Simulation summary

At the DFT-r2SCAN level, Hg3PbSeTe3 (P4/mmm, tetragonal) (at p = 6 GPa) shows a computed band-gap energy of 0.00 eV.
At the DFT-PBEsol level, Ca3PH3 (Pm-3m, cubic) shows an effective mass of electrons of 0.66 m_0.
According to DFT-PBE, SiSnO4 (Pmn21, orthorhombic) has a mean atomic volume of 10.2 Å^3/atom.
At the GW (G0W0 from PBE) level, HfSnO4 (hafnium tin oxide) (Cmmm, orthorhombic) shows a computed band-gap energy of 4.04 eV.
At the DFT-PBEsol level, Li2VO3 (lithium vanadium oxide) (Cc, monoclinic) (remark: doubtful: it includes the strain energy of another functional's geometry) shows an E_form of -2.35 eV/atom.
According to PET-OMat-S (machine-learned potential), AgPd3Zn4 (R-3m) (at 6 GPa) has a mean atomic volume of 14.6 Å^3/atom.
At the DFT-PBE level, BaPbSn2O6 (Amm2) (+1% biaxial strain in the (001) plane) (remark: doubtful) shows a direction-averaged hole mass mh (harmonic mean) of 1.450 m_0.
According to DFT-r2SCAN, an atomically thin sheet of MoSe2 (molybdenum selenide) (biaxial strain ε∥ = -1.5%) has a work function φ of 5.25 eV.
At the rSCAN level, Ni2SiO4 (Fd-3m, cubic) (opposite spins on successive (001) layers) shows a largest on-site spin moment of 1.671 Bohr magnetons. In experiments on Ni2SiO4 (Pnma), the ordered moment is 2.08 μB (for Ni, the larger of two sites' moments, at 2 K, by neutron diffraction, on a powder).
According to DFT-r2SCAN, GaAlO3 (gallium aluminum oxide) (R-3, rhombohedral) (remark: doubtful: it includes the strain energy of another functional's geometry) has an E_form of -2.72 eV/atom.
At the PET-OMat-S (machine-learned potential) level, PdNiGe2 (palladium nickel germanide) (Pmn21, orthorhombic) shows a bulk modulus B0 of 122 GPa.
At the AM05 level, ThCr2Si2-type Co2LaP2 (treated as non-magnetic) shows a mean atomic volume of 15.3 Å^3/atom.